Calculated properties

Compound & Space group & Case & Theory & Remark & Result & experiment \\
\hline
LaP7 & P21/c & - & G0W0 with spin-orbit coupling & - & theoretical band gap 1.44 eV & - \\
orthorhombic MgSiN2 & Pna21, No. 33 & temperature: 900, bands: hse06, carriers: holes, doping: 19 & strained cells' levels (r²SCAN, without spin-orbit coupling) & - & holes' deformation potential 3.5 eV & - \\
NaCd3 & Fm-3m, No. 225 & (103) slab & r²SCAN+rVV10 & - & work function 3.22 eV & - \\
Sr2Zr7O16 & R-3, No. 148 & - & PBE0 & - & theoretical least direct gap 6.66 eV; density 5.62 g/cm³; energy above competing phases -8 meV/atom & - \\
Sr2GeO4 & P21/c, No. 14 & - & r2SCAN meta-GGA & - & density 4.96 g/cm³; energy above competing phases -51 meV/atom; cohesive energy 5.44 eV/atom & - \\
β-PtO2 & Pnnm, No. 58 & - & Slack's formula on r²SCAN's elastic constants & - & lattice thermal conductivity at 300 K by Slack's formula 11.5 W/(m K) & - \\
defect chalcopyrite ZnGa2Te4 & - & - & r²SCANh & without LO-TO splitting & highest zone-center phonon 216 cm-1 & - \\
BeCdSn2P4 & I-4, No. 82 & - & derived from AMSET without the carriers' screening of phonons (r²SCAN's bands fitted to HSE06's, with spin-orbit coupling), and from the phonons' Boltzmann equation (r²SCAN) & - & peak figure of merit with holes at 600 K for the lattice scaled from 300 K 0.198 & - \\
CaLaGa3S7 & P21 & - & r²SCAN+rVV10 & - & volume 23.6 Å³/atom & - \\
Cu2GeTeS2 & Cc, No. 9 & - & r²SCAN+rVV10 & - & theoretical band gap 0.08 eV & - \\
Pt2GaSb & P-6m2, No. 187 & - & r²SCAN+rVV10 & - & formation energy -0.54 eV/atom & - \\
ZnGaON & Pmc21, No. 26 & - & HSE06 with spin-orbit coupling where it matters, at 300 K & - & density-of-states mass of the electrons in HSE06 0.21 mₑ & - \\
Sc2TiO5 & Pnma, No. 62 & - & r2SCAN meta-GGA & - & magnetic moment 0.00 μB/atom & - \\
KBa12Ag5 & Immm, No. 71 & - & r2SCAN meta-GGA & - & density 4.17 g/cm³; cohesive energy 2.32 eV/atom; states at Fermi level 0.84 per eV per atom & - \\
Cs2BiHgBr6 & Fm-3m & - & G0W0@r²SCAN & - & narrowing of the bands at the Fermi level by G0W0 from r2SCAN -2 %; occupied bandwidth by G0W0 from r2SCAN 0.90 eV; quasiparticle weight Z at the Fermi level by G0W0 from r2SCAN 0.653 & - \\
Al5As3Se3 & Cm, No. 8 & carriers: both & a model fitted to full electron-phonon transport (PBEsol, on bands fitted to HSE06's, with spin-orbit coupling) & not converged & best power factor with holes, as a mean over directions, by a model fitted to full matrix elements 3.5 μW/(cm K²) & - \\
M-DyTaO4 & - & - & HSE06 hybrid DFT & 4f levels left out & theoretical band gap 5.73 eV & - \\
cubic SrMoO3 & - & (110) slab & r2SCAN meta-GGA & - & work function 3.66 eV & - \\
Zr2Co3Ga & P63/mmc, No. 194 & compare: mixture & LDA against the same mixture relaxed again & - & energy in LDA above the mixture of its competing phases -72 meV per atom & - \\
rock-salt LiF & - & - & r²SCAN0, of the electrons alone, at long wavelengths & - & birefringence 0.000; refractive index 1.392 & refractive index 1.3915 (cubic, at 589 nm, 298 K) \\
CdVO3 & Pnma & - & r²SCAN+rVV10 & - & volume 13.2 Å³/atom & volume 13.39 Å³/atom (diffraction) \\
CuPt2Se4 & P2/m, No. 10 & - & r²SCAN+rVV10 & - & density 8.96 g/cm³; energy above competing phases 18 meV/atom; cohesive energy 4.25 eV/atom & - \\
BeGeAs2 & I-42d & - & a thermal average over PBEsol's bands (fitted to HSE06's, with spin-orbit coupling) & - & holes' conductivity mass on HSE06's bands 0.359 mₑ & - \\
Y3GeTe2 & Immm, No. 71 & (010) slab & r²SCAN+rVV10 & - & surface energy 0.70 J/m2 & - \\